DFT results

| Compound | Space group | System | measured | Functional | Calculated electronic band gap [eV] |
|---|---|---|---|---|---|
| Rh₂WO₆ | P4₂/mnm | (001) surface, 9.0 Å film | - | PBEsol+DMFT | 0.60 |
| HfNb₂Ge | - | film, in (001) orientation,, about 8 Å thick (on the ordered crystal's own axes), with Ta for the outermost Nb | - | hybrid DFT (HSE06) | 0.00 |
| fluorite NpO₂ | - | (110) surface, 3.8 Å film | NpO2 (Fm-3m): optical gap = 2.85 eV (give or take 0.1, at room temperature, by optical absorption, on an epitaxial film) | r²SCAN+SOC | 0.36 |
| Co₂PdNi₄ | R3̄m | (112̄0) surface, 5.0 Å film | - | DFT (PBEsol) | 0.00 |
| LaZn₃Si | I4mm | - | - | BEEF-vdW | 0.00 |
| BaMnN₃ | - | film, in (100) orientation,, about 8 Å thick (on the ordered crystal's own axes), with Tc for the outermost Mn | - | HISS | 0.00 |
| ullmannite-type IrBiTe | - | - | - | DFT (r2SCAN) | 0.64 |
| ordered ScSbSe₀.₂₅S₀.₇₅ | I4mm | - | - | DFT (PBEsol) | 0.00 |
| Sn₃PtS₈ | P2/m | - | - | HSE06+D3 | 2.43 |
| CaIrZn₂ | Cmcm | - | - | hybrid DFT (HSE06) | 0.00 |
| AuCu₂Zn | - | film, in (110) orientation,, about 9 Å thick ({101} on the underlying tetragonal axes), with Hg for the outermost Au | - | hybrid DFT (HSE06) | 0.00 |
| 1T-CrSe₂ | - | - | CrSe2 (1H (trigonal prismatic) monolayer, P63/mmc): band gap = 0.75 eV (monolayer, film, nanostructure, scanning tunneling spectroscopy) | mTASK | 0.00 |